spinel zinc gallate
functional: AFQMC on the volume (with the RPA's size correction)
auxiliary-field QMC bulk modulus B: 196 GPa
equilibrium volume V0 from auxiliary-field QMC: 10.44 Å^3/atom
relative AFQMC correction to the equilibrium volume: 1.2 %
experiment: bulk modulus = 233 GPa (spinel)

KMgAs in P4/nmm
functional: hybrid DFT (HSE06)
computed E_gap: 2.02 eV

Ni2GaGe3 in P-4m2, double counting: fixed, bands: r2scan, kelvin: 600
functional: r2SCAN+DMFT at 600 K with a fixed double counting, paramagnetic
band gap of the paramagnetic state from DMFT: 0.0 eV
mass enhancement m*/m from DFT+DMFT: 1.10
DMFT Sommerfeld coefficient Cel/T per formula unit: 5.6 mJ/(mol K²)
largest long-time local moment (z component, paramagnetic DMFT): 0.00 Bohr magnetons
largest instantaneous local magnetic moment along one axis from DMFT: 0.98 Bohr magnetons

(0 0 1)-oriented Y3Ni2Ga7 surface in Cmmm, spin polarization neglected
functional: DFT (r2SCAN)
surface energy γ: 1.43 J/m²

MgMo3S4 in P1
functional: DFT (r2SCAN)
computed minimum direct energy gap: 1.49 eV

PdAg2 in P-3m1
functional: DFT (r2SCAN)
net magnetic moment μ: 0.00 μB per atom

alpha-arsenic telluride in C2/m
functional: r2SCAN+D4
net magnetic moment μ: 0.00 μB per atom

(1 1 1)-oriented TaMn2Pt9 surface in P4/mmm
functional: DFT (r2SCAN)
surface energy γ: 2.19 J/m²

Li2PdGa in F-43m
functional: the RPA on formation and cohesion (on r2SCAN's orbitals)
RPA atomization energy per atom: 2.81 eV/atom
RPA energy of formation ΔEf: -0.516 eV/atom

BiSb (bismuth antimonide) in R3m
functional: r2SCAN+rVV10
formation energy from the elements: -0.01 eV/atom

Zn5Se4S in R3m
functional: DFT (r2SCAN)
computed E_gap: 1.88 eV
experiment: ZnS0.2Se0.8 (P63mc): band gap = 2.84 eV (nanostructure, UV-vis absorption edge)

Ca2IrN2 in I4/mmm
functional: DFT (r2SCAN)
calculated density: 6.21 g/cm^3
formation energy ΔEcp relative to the most competing phases: 2 meV per atom
DOS(EF): 0.39 per eV per atom